Simulation summary

PBE0 run on Hf7 O32 Sr16 W1 [No. 10] finished: average volume per atom = 15.1 Å3/atom
HSE06 run on Ca1 Ga1 La1 N4 Si1 [No. 82] finished: average volume per atom = 13.1 Å3/atom
r²SCAN+rVV10 run on Li1 Na2 O7 P2 Tl1 [No. 20] finished: average volume per atom = 12.9 Å3/atom
r²SCAN+rVV10 run on Cs2RbAl2AsSe3 [P21/m] finished: average volume per atom = 32.9 Å3/atom
r²SCAN run on Pr5Ga3 [Cm] finished: average volume per atom = 29.1 Å3/atom [experimental value: Pr5Ga3 (P4/ncc): volume = 28.56 Å³/atom (diffraction)]
r²SCAN+U run on Hf1 O32 Si1 W7 Y7 [No. 1] finished: average volume per atom = 12.4 Å3/atom
r²SCAN+rVV10 run on Cd2TeSe [Cmmm] finished: average volume per atom = 33.1 Å3/atom
r²SCAN run on Ba31 Br1 H1 O31 [No. 107] finished: average volume per atom = 21.5 Å3/atom